Benchmark for C12H22N4 (P-1)

Volume
- experiment: 8.26 Å³/atom (diffraction)
- calculated, r²SCAN+rVV10: 7.54 Å³/atom